PBE predicts that HfVO<sub>4</sub> in Cmmm has a D(E) averaged from about 0.4 eV below to about 0.4 eV above E<sub>F</sub> of 0.424 states/eV per atom, a spin polarization near E<sub>F</sub> of 98.55 % and a largest single-site spin moment (m<sub>max</sub>) of 0.836 Bohr magnetons.

LDA gives a 2D sheet of BiSbSeTe<sub>2</sub> in C2/m (1 layer) a VBM depth below vacuum of 5.2 eV.

LDA gives neutral cadmium on the tellurium site in ordered Cd<sub>0.5</sub>Zn<sub>0.5</sub>Se<sub>0.5</sub>Te<sub>0.5</sub> in P3m1 (36-atom cell) (remark: doubtful: the moment doesn't fit the electron count, so bands are partly filled on this k-mesh) a net magnetic moment of the simulation cell (spin only) of 0.918 Bohr magnetons and a largest single-site spin moment (m<sub>max</sub>) of 0.056 Bohr magnetons.

WC predicts that neutral gallium on the arsenic site in Ga<sub>3</sub>AlN<sub>3</sub>As in P3m1 (32-atom cell, from the pure elements) (remark: doubtful: it includes the strain energy of another functional's geometry) has a ΔE<sub>f</sub> of -0.4 eV.

PBE predicts that the alpha-gallium sesquioxide(10-11) surface (6.3 Å film) has a mean NN distance of 1.894 Å, an extent of the slab's atomic coordinates along the surface normal of 4.562 Å and a shortest interatomic distance of 1.864 Å.

PBEsol gives an iridium-on-platinum substitution (next to 3 Co and 9 Pt) in CoPt<sub>3</sub>Cu<sub>2</sub> in P3m1 (8.33% Ir) a lattice constant a of 2.676 Å, a length of lattice vector c of 12.84 Å, an avg. dopant–NN distance (12 neighbors) of 2.680 Å and a ΔV<sub>atom</sub>/V<sub>atom</sub> of -0.390 %.

PBE gives the wurtzite boron monophosphide(11-20) surface in P6<sub>3</sub>mc (14.4 Å film) an EA of 4.4 eV.

PBE0@PBE gives the ordered Cd<sub>0.5</sub>Zn<sub>0.5</sub>Se<sub>0.75</sub>Te<sub>0.25</sub>(010) surface in Cm (8.4 Å film) an EA of 3.3 eV.

PET-MAD-S 1.6 (machine-learned potential) gives Nb<sub>5</sub>Te<sub>4</sub> in I4/m a formation energy per atom of -0.4 eV atom⁻¹.

r2SCAN predicts that the stannous sulfide(010) surface in Pnma (8.0 Å film) has a VBM depth below vacuum of 5.3 eV. Experiment gives SnS (Pnma) an ionisation energy of 4.71 eV (single crystal, 300 K, XPS).

MS2 predicts that SnGe<sub>2</sub>N<sub>4</sub> in P2<sub>1</sub>/m (remark: doubtful) has a reciprocal of the direction-averaged inverse hole effective mass of 4.629 m0.

PET-MAD-S 1.6+D3(BJ) (machine-learned potential) predicts that a 2D sheet of ordered W<sub>0.5</sub>Mo<sub>0.5</sub>SSe in Pm (3 layers) has an energy of cleavage of 0.5 J m⁻².

PBEsol gives the indium(II) selenide(010) surface in Pnnm (16.6 Å film) a mean NN distance of 2.687 Å, an extent of the slab's atomic coordinates along the surface normal of 13.83 Å and a shortest interatomic distance of 2.647 Å.

HSE06@PBE gives the alpha-cristobalite silicon(IV) oxide(001) surface in P4<sub>1</sub>2<sub>1</sub>2 (5.3 Å film) a calculated E<sub>g</sub> (direct) of 5.309 eV. Experimentally, bulk SiO2 (P42/mnm) has an optical gap of 8.75 eV (single crystal, 290 K, optical absorption threshold).

PBEsol gives Hf2V2CN3 in C2/m a Debye temperature from elastic constants of 594.0 K.

PET-OMat-S (machine-learned potential) predicts that an aluminum-on-germanium substitution (next to 1 Ge and 3 Si) in ordered Ge<sub>0.75</sub>Si<sub>0.25</sub> in P6<sub>3</sub>mc (under -1.6% of biaxial strain in the (0001) plane, 1 in 24) has a substitution energy of 0.4 eV.

MACE-MPA-0 (machine-learned potential) gives the ThFe<sub>2</sub>CSi(100) surface in Cmcm (5.8 Å film) a surface energy per unit area of 1.9 J m⁻².

LDA predicts that the Al<sub>2</sub>NP(11-20) surface in R3m (5.2 Å film) has an EA of 4.6 eV.

r2SCAN gives the rhombohedral elemental bismuth(0001) surface in R-3m (15.5 Å film) a surface energy per unit area of 0.2 J m⁻². In the lab, Bi (phase not stated) shows a mean surface energy of 0.55 J/m² (523 K).

HSE06 gives a sheet of Sn4S3O a calculated VBM–CBM gap of 2.2 eV.

PBEsol predicts that Ta9FeCoS6 in P-6 (remark: doubtful) has a calculated VBM–CBM gap of 0.0 eV.

PET-OMat-S (machine-learned potential) predicts that the zirconium orthogermanate(001) surface in I4<sub>1</sub>/a (5.3 Å film) has a surface energy per unit area of 0.8 J m⁻².

AM05 predicts that the neutral aluminum self-interstitial in dhcp aluminium (48-atom cell) (remark: doubtful) has a D(E) averaged from about 0.4 eV below to about 0.4 eV above E<sub>F</sub> of 0.426 states/eV per atom.

r²SCAN+rVV10 predicts that a sheet of Sn2SSe in Amm2 (1 layer) has a mean NN distance of 2.611 Å, a thickness t measured between outermost atomic centres of 2.874 Å and a lattice constant a of 4.178 Å.

r2SCAN gives a boron-on-carbon substitution (next to 4 Ti and 2 W) in Ti<sub>3</sub>WC<sub>2</sub> in Ima2 (1 in 8) a lattice constant a of 6.062 Å, a lattice parameter b of 8.469 Å, a length of lattice vector c of 6.032 Å, an avg. dopant–NN distance (6 neighbors) of 2.164 Å and a ΔV<sub>atom</sub>/V<sub>atom</sub> of 1.007 %.

LDA gives a 2D sheet of diantimony triselenide in Pnma (3 layers) a VBM depth below vacuum of 5.2 eV. As measured, Sb2Se3 (orthorhombic, Pbnm setting, Pnma) has an ionisation energy of 5.13 eV ((100) face, XPS valence band edge and secondary electron cut-off).

PET-OMAD-S (machine-learned potential) predicts that a magnesium-on-indium substitution (site 1 of 2) in ordered In<sub>0.5</sub>Ga<sub>0.25</sub>Al<sub>0.25</sub>Sb in P3m1 (under -2.4% of biaxial strain in the (0001) plane (on the ordered crystal's own axes), 1 in 8) has a substitution energy of -0.1 eV.

PBE predicts that the (110) surface of MnCo2Pd in P4mm (7.8 Å film) has a work function of 4.5 eV.

PBE+D3(BJ) gives a 2D sheet of ordered W<sub>0.5</sub>Mo<sub>0.5</sub>S<sub>2</sub> in C2/m (2 layers) an energy of cleavage of 0.6 J m⁻².

PBE+D3(BJ) gives a neutral missing aluminum atom (site 2 of 7) in Al<sub>7</sub>As<sub>4</sub>Sb<sub>3</sub> in R3m (42-atom cell) a calculated E<sub>LUMO</sub> − E<sub>HOMO</sub> of 0.000 eV.

PBE gives HfZr<sub>2</sub>SnO<sub>8</sub> in P-42m an electron band mass of 0.85 m0.

LDA predicts that a sheet of Hg2PBr in R3m (3 layers) has an energy of cleavage of 0.2 J m⁻².